Computed values

tetragonal GeSi3TaW (space group P4mm, tetragonal), neutral W antisite on the Ta site (W_Ta), cell size N_atoms = 24 by r2SCAN → density of states within about 0.4 eV of the Fermi energy 0.222 states/eV per atom
monoclinic B2Ca3PdPt6 (space group C2/m, monoclinic), neutral Pt monovacancy (V_Pt) (12-fold site), cell size N_atoms = 36 by HSE06 → density of states within about 0.4 eV of the Fermi energy 0.198 states/eV per atom
Y5Zn2Bi (space group I4/mcm), In substituting for Zn, 1 in 8 by r2SCAN → density of states within about 0.4 eV of the Fermi energy 0.820 states/eV per atom
ZrPd2Ag (space group P4/mmm), (110) surface, 4.8 Å film by v2-sregTM → density of states within about 0.2 eV of the Fermi energy 0.408 states/eV per atom
KTlTe2 (space group I4/mcm), Sb substituting for Te, 1 in 16 by r2SCAN → lattice parameter along the a axis 8.714 Å, lattice constant c 7.536 Å, average bond length at the dopant site (2 nearest neighbors) 2.886 Å, relative change in volume per atom -0.113 %
(100)-oriented tetragonal Ag2SrTe2 surface (space group I4/mmm, tetragonal), 8.4 Å thick film by HISS → valence band maximum below the vacuum level 4.62 eV
tetragonal As2ScY2 (space group P4/mbm, tetragonal), Sb dopant on an As site (Sb_As), 1 out of 12 by HSEsol → density of states within about 0.4 eV of the Fermi energy 0.573 states/eV per atom
tetragonal MnSe4Y2 (space group I41/amd, tetragonal) by HISS → calculated width of the largest electronic gap close to E_F 2.044 eV, calculated energy gap between occupied and unoccupied states 2.044 eV, maximum spin magnetic moment on a single atom 4.621 Bohr magnetons
Pt2SnY, (10-10)-oriented film, around 12 Å in thickness by r2SCAN → calculated E_g 0.00 eV
monoclinic Ga2SeTe2 (space group Cc, monoclinic) by PET-MAD-S 1.6 (machine-learned potential) → compression modulus 27 GPa; vs lab value: Ga2SeTe2 (defect zincblende, aperiodic 2D vacancy structures, F-43m): bulk modulus = 38 GPa (powder, 300 K, high-pressure X-ray diffraction in diamond anvil cell)
cubic CoRhV6 (space group Pm-3, cubic) by PBEsol → formation energy from the elements -0.27 eV per atom
(10-11)-oriented rhombohedral Co4Rh surface (space group R-3m, rhombohedral), 4.4 Å thick film by r2SCAN → mean NN distance 2.399 Å, separation of the film's two opposite outermost atomic planes 3.593 Å, closest atom–atom distance 2.347 Å
ilmenite-type CoMnO3, neutral Li at an interstitial site (Li_i), pure-element reservoirs, 40-atom supercell by PBEsol → defect formation energy -1.49 eV
tetragonal CuGaO3SSr2 (space group P4/nmm, tetragonal), Sn dopant on a Ga site (Sn_Ga), 25% Sn doping by HSE06 (remark: doubtful) → calculated width of the largest electronic gap close to E_F 0.595 eV, net spin magnetic moment per cell 0.500 Bohr magnetons, maximum spin magnetic moment on a single atom 0.077 Bohr magnetons; vs lab value: undoped CuGaO3SSr2 (P4/nmm): band gap = 2.43 eV (powder, diffuse reflectance)
antiperovskite OSnSr3 (space group Pm-3m, cubic) by HISS → calculated width of the largest electronic gap close to E_F 0.330 eV, calculated energy gap between occupied and unoccupied states 0.330 eV
(11-20)-oriented hexagonal Co2NiPd surface (space group P-6m2, hexagonal), 5.1 Å thick film by HSE06 (remark: doubtful: the cells may be in different spin or electronic states, so their differences needn't come from the stated change) → density of states within about 0.2 eV of the Fermi energy 0.167 states/eV per atom, spin polarization near the Fermi level 68.24 %, maximum spin magnetic moment on a single atom 2.267 Bohr magnetons
(001)-oriented monoclinic Ge2Si3 surface (space group C2/c, monoclinic), 6.2 Å thick hydrogen-passivated film by HSE06 → calculated E_g 2.73 eV
YScO3 (space group Pnma) by DSH → calculated width of the largest electronic gap close to E_F 7.805 eV, calculated energy gap between occupied and unoccupied states 7.805 eV; vs lab value: YScO3 (amorphous): band gap = 6.0 eV (film)
triclinic B4CuLi6O10 (space group P1, triclinic), neutral Li monovacancy (V_Li) (site 2 of 6), cell size N_atoms = 42 by PBEsol → net spin magnetic moment per cell 1 Bohr magnetons, maximum spin magnetic moment on a single atom 0.461 Bohr magnetons
cubic Pb6SrY (space group Fm-3m, cubic), Ga dopant on a Pb site (Ga_Pb), 1 out of 24 by r2SCAN → ΔE_sub 0.29 eV
Nb3Si5C8 (space group P3m1) by r2SCAN+rVV10 → density of states within about 0.4 eV of the Fermi energy 0.322 states/eV per atom
Cu3VSe3S (space group R3m) by HSE06 → calculated E_g 1.85 eV
CsTlSe2 (space group I4/mcm) by r2SCAN → formation energy from the elements -0.82 eV per atom
Hf2Se3Te (space group P3m1), As substituting for Te (site 1 of 2), 1 in 8 by r2SCAN+D3(BJ) → ΔE_sub 1.01 eV